Simulation summary

Ca3AlNSb2 in Immm; HSE06; density of states within about 0.2 eV of the Fermi energy 0.082 states/eV per atom
NpP (neptunium monophosphide) in P6_3/mmc; r²SCAN (remark: doubtful: it relaxed to a cell whose proportions differ from the given one's by over 8%); density of states within about 0.2 eV of the Fermi energy 0.321 states/eV per atom; avg. Fermi velocity vF 1.524 10⁵ m/s; spin polarization near EF 99.76 %; VRH shear modulus G 23.22 GPa; polycrystalline Young's modulus (Hill) 63.11 GPa; largest atomic spin magnetic moment 3.659 Bohr magnetons [expt.: NpP (Fm-3m): ordered moment = 2.2 μB (for Np)]
WNiP (tungsten nickel phosphide) in P-62m, -3.6% uniaxial strain parallel to [0001]; LDA; density of states within about 0.2 eV of the Fermi energy 0.691 states/eV per atom
Pt-Cu compound PtCu3 in Pmm2; TASK; density of states within about 0.2 eV of the Fermi energy 0.304 states/eV per atom; avg. Fermi velocity vF 7.106 10⁵ m/s
Pd-In-Ga compound Pd4InGa5 in Cm; r²SCAN; density of states within about 0.2 eV of the Fermi energy 0.253 states/eV per atom
Co-Pd compound Co3Pd2 in P4/mmm; r²SCAN; density of states within about 0.2 eV of the Fermi energy 0.703 states/eV per atom; spin polarization near EF -59.98 %; VRH shear modulus G 55.28 GPa; polycrystalline Young's modulus (Hill) 151.6 GPa; elastic modulus C11 366.8 GPa; elastic modulus C12 76.10 GPa
Nb-Ru-Fe-In compound NbRuFeIn in F-43m, +1.5% isotropic strain within the (001) plane; PBEsol; density of states within about 0.2 eV of the Fermi energy 0.268 states/eV per atom; avg. Fermi velocity vF 1.987 10⁵ m/s; strain energy Es 7.209 meV atom⁻¹; average of the two in-plane principal stresses (tension taken as positive) 5.117 GPa
PbSiP2 in I-42d, in the CdSiP2 lattice; MS1; density of states within about 0.2 eV of the Fermi energy 0.231 states/eV per atom
BaSrNi6 in R-3m, at 6 GPa; MS1; density of states within about 0.2 eV of the Fermi energy 0.772 states/eV per atom
Pt-Ag-Cu compound Pt3Ag2Cu2 in I4mm; TPSS; density of states within about 0.2 eV of the Fermi energy 0.642 states/eV per atom
HfIrSi (hafnium iridium silicide) in P-62m, in the TiIrSi lattice; LDA; density of states within about 0.2 eV of the Fermi energy 0.462 states/eV per atom
Y-Sc-Au-Cd compound YScAu2Cd2 in P4/mmm, +3% isotropic strain within the (110) plane; LDA; density of states within about 0.2 eV of the Fermi energy 0.534 states/eV per atom
rock-salt indium monotelluride; BEEF-vdW; density of states within about 0.2 eV of the Fermi energy 0.560 states/eV per atom; avg. Fermi velocity vF 8.309 10⁵ m/s
Ir-Ag compound Ir5Ag in P4/mmm; PBEsol; density of states within about 0.2 eV of the Fermi energy 0.894 states/eV per atom
CrV3P4 (chromium vanadium phosphide) in Pm, +1% isotropic strain within the (001) plane; r2SCAN+rVV10; density of states within about 0.2 eV of the Fermi energy 0.523 states/eV per atom
TaRuFeIn in F-43m, on the lattice of TaRuFeAl; PBEsol; density of states within about 0.2 eV of the Fermi energy 0.188 states/eV per atom; avg. Fermi velocity vF 2.434 10⁵ m/s; VRH shear modulus G 144.7 GPa; polycrystalline Young's modulus (Hill) 380.9 GPa; elastic modulus C11 505.7 GPa; elastic modulus C12 265.6 GPa
HfRu3C in Pm-3m; PBEsol; density of states within about 0.2 eV of the Fermi energy 0.281 states/eV per atom
Ti-Ta compound Ti2Ta5 in I4/mmm; PBEsol; density of states within about 0.2 eV of the Fermi energy 1.634 states/eV per atom
AsSb2Se4 in R-3m; optB86b-vdW; density of states within about 0.2 eV of the Fermi energy 0.412 states/eV per atom
VRuCo2 in P4/mmm; r²SCAN; density of states within about 0.2 eV of the Fermi energy 0.900 states/eV per atom; avg. Fermi velocity vF 3.449 10⁵ m/s; VRH shear modulus G 148.1 GPa; polycrystalline Young's modulus (Hill) 377.9 GPa; elastic modulus C11 396.8 GPa; elastic modulus C12 247.9 GPa
Hf-Ni-Zn-Al compound Hf2Ni4ZnAl in P-3m1; PBEsol; density of states within about 0.2 eV of the Fermi energy 0.655 states/eV per atom; VRH shear modulus G 64.04 GPa; polycrystalline Young's modulus (Hill) 170.6 GPa; elastic modulus C11 257.6 GPa; elastic modulus C12 135.3 GPa; elastic modulus C13 117.5 GPa
Ti3ZrNb2GeSi2 in Amm2; HSE03; density of states within about 0.2 eV of the Fermi energy 0.279 states/eV per atom
Sn2Ge (tin germanide) in Fm-3m; r²SCAN; density of states within about 0.2 eV of the Fermi energy 0.409 states/eV per atom; avg. Fermi velocity vF 9.901 10⁵ m/s; elastic modulus C11 48.47 GPa; elastic modulus C12 46.66 GPa; elastic modulus C44 -4.93 GPa
Ti3MoRu3Co in P4mm; PBEsol; density of states within about 0.2 eV of the Fermi energy 0.612 states/eV per atom; spin polarization near EF -4.40 %; largest atomic spin magnetic moment 1.267 Bohr magnetons
Lu-Ir-Al compound LuIrAl in P-62m, -3.6% isotropic strain within the (0001) plane; vdW-DF-C09; density of states within about 0.2 eV of the Fermi energy 0.788 states/eV per atom; average of the two in-plane principal stresses (tension taken as positive) -3.323 GPa
CsMg2Pb2As3 (cesium magnesium lead arsenide) in Pmmm, in the CsMg2Cd2As3 lattice; PBEsol; density of states within about 0.2 eV of the Fermi energy 0.188 states/eV per atom
Pt3Se4 (platinum selenide) in C2/m; r2SCAN+rVV10; density of states within about 0.2 eV of the Fermi energy 0.393 states/eV per atom
Ti2Co3Sn2 in R3m; PBEsol; density of states within about 0.2 eV of the Fermi energy 0.623 states/eV per atom; spin polarization near EF 91.72 %; largest atomic spin magnetic moment 0.641 Bohr magnetons
La6GeSb2 in Amm2; HSE06; density of states within about 0.2 eV of the Fermi energy 0.910 states/eV per atom
Nb2AlN (niobium aluminum nitride) in P6_3/mmc, +2.4% isotropic strain within the (10-10) plane; PBEsol; density of states within about 0.2 eV of the Fermi energy 0.310 states/eV per atom; strain energy Es 17.20 meV atom⁻¹; average of the two in-plane principal stresses (tension taken as positive) 8.162 GPa
AlB2-type yttrium disilicide, +2% uniaxial strain parallel to [0001]; HSE06; density of states within about 0.2 eV of the Fermi energy 0.549 states/eV per atom; avg. Fermi velocity vF 7.559 10⁵ m/s; σ (uniaxial, tension positive) 2.256 GPa
Co-Pt-Cu compound Co4Pt5Cu in P4/mmm, +1% isotropic strain within the (001) plane; r²SCAN; density of states within about 0.2 eV of the Fermi energy 0.742 states/eV per atom; spin polarization near EF -59.61 %; largest atomic spin magnetic moment 2.214 Bohr magnetons; orbital moment m_orb of the most strongly magnetic element 0.103 Bohr magnetons; strain energy Es 3.012 meV atom⁻¹; average of the two in-plane principal stresses (tension taken as positive) 3.404 GPa